DD-RSH-CAM+SOC predicts that Ba2MgTe2I2 [I4/mmm] has a calculated min. direct gap of 2.406 eV.
HSE06 predicts that ZnSnCl6 [#148] has a calculated min. direct gap of 3.145 eV and a harmonic average of the effective mass of holes over crystal directions of 1.115 m_e.
sX-LDA gives LiSrP [P-6m2] (+2.4% biaxial strain in the (11-20) plane) a calculated min. direct gap of 1.313 eV, a strain-induced change in total energy of 8.547 meV atom⁻¹ and an average in-plane stress (σ_xx + σ_yy)/2 (tensile > 0) of 2.574 GPa.
r2SCAN gives ordered Cd0.25Hg0.25Zn0.5S [#8] (uniaxial [010] strain of +0.75%) a calculated min. direct gap of 1.394 eV.
PBEsol predicts that BiAlO3 [#8] has a calculated min. direct gap of 2.487 eV.
DD-r2SCANH gives rhombohedral Al4C3 (biaxially strained by +1.5% in the (11-20) plane) a calculated min. direct gap of 3.041 eV.
HSE06 predicts that RbPbIrH6 [#156] (using the CsPbIrH6 cell parameters) has a calculated min. direct gap of 3.054 eV.
HSE06 predicts that CaBeSbH [P3m1] has a calculated min. direct gap of 2.516 eV.
HSE06 predicts that In2C3N6 [#12] has a calculated min. direct gap of 2.614 eV.
MN15-L gives Mg2V2O7 [P-1] (-3% biaxial strain in the (010) plane) a calculated min. direct gap of 3.592 eV.
HSE12 predicts that ZnSnPAs [#24] has a calculated min. direct gap of 1.430 eV.
r2SCAN+D3(BJ) predicts that SiBr4 [#121] has a calculated min. direct gap of 4.772 eV.
mBJ gives Ga2Al3N5 [R3m] (-2.4% biaxial strain in the (0001) plane) a calculated min. direct gap of 3.996 eV. In the lab, Al0.6Ga0.4N (alloy, wurtzite, P63mc) shows a band gap of 4.72 eV (film, 295 K, optical transmission).
HSE06 predicts that LiLuSeTe [#156] has a calculated min. direct gap of 3.623 eV.
r2SCAN0 gives Sr2Y2LiAgSe6 [#38] a calculated min. direct gap of 3.492 eV.
GW (G0W0 from HSE06) gives ordered Mg0.5Hg0.5Se0.75Te0.25 [#156] (biaxially strained by +1% in the (0001) plane) a calculated min. direct gap of 1.033 eV.
HSE06+D3(BJ) gives ScSbSe3 [#11] (uniaxial [100] strain of -2%) a calculated min. direct gap of 1.351 eV, a strain-induced change in total energy of 2.423 meV atom⁻¹ and a uniaxial stress (tension positive) of -1.543 GPa.
MN12-SX gives BaMoSe4 [#88] a calculated min. direct gap of 1.456 eV.
HSE06 gives Pb2MgSnTe4 [#166] a calculated min. direct gap of 0.923 eV and a harmonic average of the effective mass of holes over crystal directions of 0.136 m_e.
evGW0@r2SCAN predicts that SrO [#136] (using the BaO cell parameters) has a calculated min. direct gap of 3.646 eV. As measured, unstrained SrO (NaCl type, Fm-3m) has a smallest direct gap of 5.79 eV (single crystal, 2 K, direct gap at X point).
LDA gives MgY2SiN4 [I-42m] a calculated min. direct gap of 2.095 eV.
HSE06 gives half-Heusler TiPtGe [F-43m] (+3% biaxial strain in the (110) plane, other dimensions held) a calculated min. direct gap of 2.296 eV.
GLLB-SC predicts that ordered Mg0.25Zn0.75S0.5Te0.5 [#5] (uniaxial [100] strain of +1.6%) has a calculated min. direct gap of 2.804 eV.
B3LYP predicts that Cs2SiH6 [Fm-3m] has a calculated min. direct gap of 4.400 eV.